DFT results

SCAN run on Bi3SbTe6 (space group Pm) finished: calculated VBM–CBM gap = 0.37 eV
LDA run on face-centered cubic Pt, +2.4% biaxial strain in the (111) plane finished: a-axis lattice constant = 3.930 angstrom, density = 21.38 g/cc, average nearest-neighbor distance = 2.732 angstrom, shortest bond length from Pt to its first coordination sphere = 2.732 angstrom, distance from Pt to its farthest first-shell neighbor = 2.825 angstrom, strain perpendicular to the (111) plane = -2.699 % [experiment: unstrained Pt (fcc, Fm-3m): a = 3.923 Å (298 K, X-ray diffraction), density = 21.46 g/cm³ (298 K, X-ray density)]
r²SCAN run on CoCuNb (space group Imma), -1.2% uniaxial strain along [001] finished: net spin moment = 0.75 μ_B/atom
LDA run on FH2In (space group P4/mmm), +1.5% uniaxial strain along [001] finished: volume = 15.1 Å³ per atom
r²SCAN+D3(BJ) run on 1T-SSeSn finished: lowest q = 0 optical phonon frequency ν_opt (minus sign if imaginary) = 145.3 1/cm, average high-frequency dielectric constant = 7.885, directionally averaged long-wavelength refractive index = 2.808
r²SCAN+SOC run on N7Ti4Zr3 (space group C2/m), -1.6% uniaxial strain along [001] finished: N(E) within ~0.4 eV of EF = 0.388 states/eV per atom
PBEsol run on scrutinyite-type O2Sn finished: CBM effective mass = 0.17 m₀ [experiment: O2Sn (rutile, P42/mnm): electron mass = 0.24 m_e]
SevenNet-l3i5 (machine-learned potential) run on Cr2MoN3 (space group P-62c) finished: polycrystalline transverse sound velocity = 4.404 km/s, elastic Debye temperature θD = 708.7 K
r²SCAN run on CoRu (space group R-3m) finished: N(E) within ~0.4 eV of EF = 1.088 states/eV per atom, highest spin magnetic moment among all atomic sites = 1.958 μB
PBE run on Cs2I3Rb (space group I4/mmm) finished: calculated VBM–CBM gap = 3.81 eV
r²SCAN run on Cl3CsTl (space group Fm-3m), +2% uniaxial strain along [110] finished: volume = 34.9 Å³ per atom
r²SCAN run on Hf3TiAl2C2 (space group P-3m1), P-3m1 order with 17% unlike pairs finished: density = 8.649 g/cc, average nearest-neighbor distance = 2.398 angstrom, a-axis lattice constant = 3.215 angstrom, lattice constant c = 28.36 angstrom
PBEsol run on L12 Pt3Y (space group Pm-3m) finished: volume = 16.8 Å³ per atom [experiment: volume = 16.84 Å³/atom (diffraction)]
r²SCAN run on Pt2Ni2GeSi3 (space group P4mm) (remark: doubtful: it includes the strain energy of another functional's geometry) finished: heat of formation = -0.36 eV per atom
SevenNet-0 (machine-learned potential) run on As2EuPdPt (space group P4/nmm), -1.5% biaxial strain in the (001) plane finished: volume = 19.9 Å³ per atom
r²SCAN run on C40 Ge2Ta, -4.5% biaxial strain in the (10-10) plane, other dimensions held finished: calculated VBM–CBM gap = 0.00 eV [experiment: unstrained Ge2Ta (C40, P6222): band gap = 0 eV (a metal, no gap)]
B3LYP run on BeLaOSb (space group P4/nmm) finished: calculated direct band gap = 1.650 eV
MACE-MPA-0 (machine-learned potential) run on Al2GaIn2P5 (space group Cm), -3% biaxial strain in the (001) plane finished: E_strain = 16.77 meV atom⁻¹, average in-plane normal stress (+ tensile, − compressive) = -3.901 GPa
WC run on EuGe2-type CaSi2 (space group P-3m1) finished: lowest q = 0 optical phonon frequency ν_opt (minus sign if imaginary) = 184.9 1/cm
PBEsol run on HfO8Sn3 (space group P-4m2) finished: volume = 11.3 Å³ per atom
PET-OMat-S (machine-learned potential) run on Al2GaP3 (space group Imm2), on the lattice of GaAl2As3 finished: compression modulus = 44 GPa
PBE run on HfMo2N3 (space group P-6m2) finished: density = 10.66 g/cc, average nearest-neighbor distance = 2.212 angstrom, a-axis lattice constant = 2.939 angstrom, lattice constant c = 17.17 angstrom
r²SCAN run on CHf4N3 (space group I4/mmm), at 8 GPa finished: relative volume change = -2.679 %
PET-OMAD-S (machine-learned potential) run on AlAs4In3 (space group Cc) finished: total energy with respect to the Cm configuration with 42% unlike-atom pairs = -0.058 meV atom⁻¹